{"compound": "alpha-Rb2Te", "space_group": "Pnma", "method": "PBEsol", "atomic volume [Å3/atom]": 44.8}
{"compound": "ordered Ga0.5Al0.5N", "space_group": "Cm, #8", "system": "Cm order with 44% unlike pairs", "method": "PBEsol+D3(BJ)", "remark": "doubtful: it includes the strain energy of another functional's geometry", "E_f [eV/atom]": -1.04}
{"compound": "Ti", "space_group": "Fm-3m, #225", "method": "r2SCAN", "remark": "doubtful: it includes the strain energy of another functional's geometry", "E − E_bcc [meV/atom]": -71.34}
{"compound": "alpha-quartz SiO2", "method": "non-SCC DFTB (tight binding)", "atomic volume [Å3/atom]": 12.3, "experiment": "volume = 12.55 Å³/atom (diffraction)"}
{"compound": "Pt-Al compound PtAl4", "space_group": "Ccce, #68", "system": "on the lattice of CoAl4", "method": "RPBE", "DOS near EF (about ±0.2 eV) [states/eV per atom]": 0.406}
{"compound": "AlGaAsSb", "space_group": "R3m, #160", "method": "PBE", "frequency of the lowest Γ-point optical mode (negative values denote imaginary frequencies) [cm^-1]": 55.17}
{"compound": "Cr2O3", "space_group": "R-3c", "system": "-2% biaxial strain in the (10-10) plane", "method": "r2SCAN", "remark": "doubtful", "directionally averaged hole effective mass (harmonic mean) [m_0]": 2.917}
{"compound": "Ni-Mo compound Ni2Mo", "space_group": "P6_3/mmc, #194", "method": "RPBE", "theoretical bandgap energy [eV]": 0.00}